DFT results

* Sc6RhAs2(10-10) surface in P-62m, hexagonal, 19.0 Å film: r2SCAN+SOC workfunction 2.94 eV
* PtAu2Zn in P4mm, tetragonal, substitutional Cu on the Zn site, 1 in 8: LDA DOS near EF (about ±0.4 eV) 0.297 states/eV per atom
* Pb4CdSTe4 in P-1, triclinic, neutral Pb monovacancy (next to 3 S and 3 Te), 30-atom cell, from the pure elements: HSE (remark: doubtful: it includes the strain energy of another functional's geometry) energy of formation 2.03 eV
* Cr2ZnC(11-20) surface in R-3m, rhombohedral, 4.2 Å film: r²SCAN DOS near EF (about ±0.2 eV) 0.409 states/eV per atom, near-EF spin polarization 14.41 %, maximum local spin moment 3.381 μB
* MgLaNi2P2(11-20) surface in P-3m1, trigonal, 4.0 Å film: GGA-PBEsol workfunction 3.60 eV
* AuBi(10-10) surface in P63/mmc, hexagonal, 15.9 Å film: PET-OMat-S (machine-learned potential) specific surface energy 0.34 J m⁻²
* Pt2Co4NiIr3Al10 in Cm, monoclinic: r²SCAN (remark: doubtful) E_f -0.81 eV/atom
* Hg3Zn3SeTe5 in Pm, monoclinic: PBEsol+D3(BJ) theoretical occupied-unoccupied gap 0.000 eV
* cubic barium zirconate, substitutional P on the O site, 4.17% P: r²SCAN net μ_spin per cell 1 μB, maximum local spin moment 0.468 μB
* CeOsSi3(100) surface in I4mm, tetragonal, 6.2 Å film: r2SCAN+rVV10 DOS near EF (about ±0.2 eV) 1.137 states/eV per atom
* VPd6Cu5(010) surface in Cmmm, orthorhombic, 5.8 Å film: HSE workfunction 4.46 eV
* Y2Co4GaGe3 in P-4m2, tetragonal, substitutional In on the Ga site, 1 in 4: r²SCAN substitutional energy 1.06 eV
* potassium hexachloroniobate(IV) in P4/mnc, tetragonal, substitutional I on the Cl site (1-fold site), 1 in 24: AM05 DOS near EF (about ±0.4 eV) 0.806 states/eV per atom
* Ca5AuSi2 in Fmmm, orthorhombic, substitutional Al on the Si site, 1 in 8: SOGGA DOS near EF (about ±0.4 eV) 0.610 states/eV per atom
* nickel dioxide in R-3m, rhombohedral, two-dimensional (2D) nanosheet, 2 layers: HSE06+D3 cleavage energy Ecl 0.29 J m⁻²
* ScGaAlN3 in Cmc21, orthorhombic, neutral H at an interstitial site, 24-atom cell: r²SCAN theoretical largest spacing between adjacent energy levels near the Fermi level 2.817 eV, theoretical occupied-unoccupied gap 0.000 eV
* Mn5Ga6 in Immm, (001) surface, 17.7 Å film: r²SCAN specific surface energy 1.10 J m⁻²
* Pt2Cu, (001) thin film, about 11 Å thick: r²SCAN workfunction 5.74 eV
* bismuth selenoiodide in Pnma, orthorhombic: GGA-PBEsol volume per atom 32.0 A^3/atom; vs lab value: volume 32.34 Å³/atom (293 K, diffraction)
* Pd6Ni2AgSn3 in C2/m, monoclinic: GGA-PBEsol alloy formation enthalpy from the P4/mmm parent compounds Pd2NiSn and Pd2AgSn 3.738 meV/atom
* Sr3Ca3HfO8 in C2/m, monoclinic: GGA-PBEsol Voigt–Reuss–Hill shear modulus 63.54 GPa, aggregate Young's modulus Y (VRH) 157.3 GPa, largest normal-mode wavenumber at the simulation cell's Brillouin-zone center 591.9 cm⁻¹, alloy formation enthalpy from the Fm-3m parent compounds Sr6HfO8 and Ca6HfO8 29.02 meV/atom, VRH Poisson's ratio 0.238, aggregate compressional wave velocity VP 6.167 km/s
* KBC4N4 in I41/a, tetragonal, neutral C monovacancy, 40-atom cell: r²SCAN theoretical largest spacing between adjacent energy levels near the Fermi level 3.968 eV, theoretical occupied-unoccupied gap 3.968 eV
* Pd3Al(101) surface in I4/mcm, tetragonal, 4.4 Å film: r2SCAN+SOC workfunction 4.95 eV
* ZrNbNO3 in P21, neutral N vacancy, 24-atom cell, from the pure elements: r2SCAN+D3(BJ) (remark: doubtful: it includes the strain energy of another functional's geometry) energy of formation 3.29 eV